Computed values

CoRuP$_2$ [P2$_1$], H interstitial by DFT-r2SCAN -> binding energy of one added H atom -1.08 eV, volume that one added H atom takes up 2.8 Å³, change of the cell's net moment with one H atom added 0.00 μB
BiAsO$_4$ [P2$_1$/m] by DFT-r2SCAN -> hole self-trapping energy 0.35 eV, depth of the self-trapped hole's level 1.53 eV
Hf2HS [P4/nmm] by r2SCAN+rVV10 -> formation energy -1.01 eV per atom
In5Zr5Nb4N6 [P3m1] by DFT-r2SCAN -> net magnetic moment 0.00 μB per atom
Zr$_5$Pt$_2$In$_4$ [Pnma] by DFT-r2SCAN -> bulk modulus 120 GPa
Y$_2$OsO$_6$ [P4$_2$/mnm] by DFT-r2SCAN (remark: the magnetic order is undecided) -> net magnetic moment 0.22 μB per atom
YPd$_5$Te [P4/mmm] by DFT-r2SCAN -> net magnetic moment 0.00 μB per atom
Si$_2$O$_3$Se [Cm], (111) surface by r2SCAN+rVV10 -> surface energy 1.06 J/m²
CuMg$_4$Zn$_{12}$Be$_2$AlTe$_{20}$ [I-4], Li atom occupying a Zn lattice site by r2SCAN, against HSE06's band edges -> defect's acceptor level, above the valence-band top 0.45 eV, defect's deepest level, from the nearer band edge 0.45 eV, peak energy of the acceptor's emission 1.74 eV, defect's classical barrier to capture 6.05 eV
SnGe$_2$O$_6$ [P4$_2$/mnm] by DFT-r2SCAN -> formation energy -1.79 eV per atom
CsSc$_4$Se$_6$ [Pmm2] by DFT-r2SCAN -> density 4.20 g/cm³, energy above competing phases 22 meV/atom, cohesive energy 4.82 eV/atom, states at Fermi level 0.32 per eV per atom
BaBi$_4$Ti$_4$O$_{15}$ [Cm] by DFT-HSE06 -> calculated band gap 3.79 eV [lab value: BaBi4Ti4O15 (phase not stated): band gap 3.3 eV (powder)]
ZrGa$_3$ [I4/mmm] by DFT-r2SCAN -> density 7.25 g/cm³, cohesive energy 4.06 eV/atom, states at Fermi level 0.257 per eV per atom
Mg16AuZr7O32 [P-1] by DFT-r2SCAN -> formation energy -3.02 eV per atom
Ta$_6$Au$_5$C$_4$ [R-3m] by DFT-r2SCAN -> bulk modulus 214 GPa
Ba2Fe2GeO7 [Cc] by r2SCAN+U -> energy of the cheapest swap of two unlike atoms 0.09 eV
Li3Zn4SbS8 [P-4] by DFT-r2SCAN -> shear modulus 23 GPa, Young's modulus 59 GPa
Zn3BeS4 [Pmn21], (210) surface by r2SCAN+rVV10 -> surface energy 0.66 J/m²
Nd2Ti2O7 [Fd-3m] by DFT-HSE06 (remark: 4f levels left out) -> calculated least direct gap 4.47 eV, calculated band gap with spin-orbit coupling 4.46 eV
Ba3Lu2Cu2O5Te2 [I4/mmm] by SCAN -> density 7.45 g/cm³
D03 Fe$_3$Si by DFT-r2SCAN -> volume 11.1 Å³ per atom [lab value: volume 11.24 Å³/atom (diffraction)]
Tl$_2$CaTe$_2$ [R-3m] by rev-vdW-DF2 -> volume 34.7 Å³ per atom
CoSn3 [Cmmm] by DFT-r2SCAN -> density 7.75 g/cm³, energy above competing phases 187 meV/atom, cohesive energy 3.44 eV/atom, states at Fermi level 0.45 per eV per atom
Mo$_5$ReAsTe$_7$ [P1] by DFT-r2SCAN -> volume 25.9 Å³ per atom
Ru4SnGe2Si [P1], (210) surface by DFT-r2SCAN -> surface energy 1.71 J/m²
Sr3Cu2Ge3 [Cmcm] by DFT-r2SCAN -> volume 24.6 Å³ per atom
Ca4Cd2As2Te3 [P-3m1], neutral Te vacancy, Te-rich by r2SCAN+rVV10 -> formation energy 4.53 eV
YCoC [P4$_2$/mmc], single copper impurity atom by DFT-r2SCAN -> heat of solution of Cu 0.23 eV, heat of solution of Cu at saturation 0.40 eV, change of volume by one atom of Cu 1.5 Å³, excess of the heat at saturation over that from the element 0.17 eV
La$_6$GaTe$_5$ [P-3m1] by DFT-HSE06 -> calculated band gap 0.00 eV
HfAl$_2$Si [I-4m2] by DFT-r2SCAN -> formation energy -0.38 eV per atom
Y$_{10}$Rh$_3$Pd$_{27}$ [I4/m] by DFT-PBEsol -> calculated band gap 0.00 eV
KNaMgSnSe$_4$ [I-4] by r2SCAN+rVV10 -> bulk modulus 26 GPa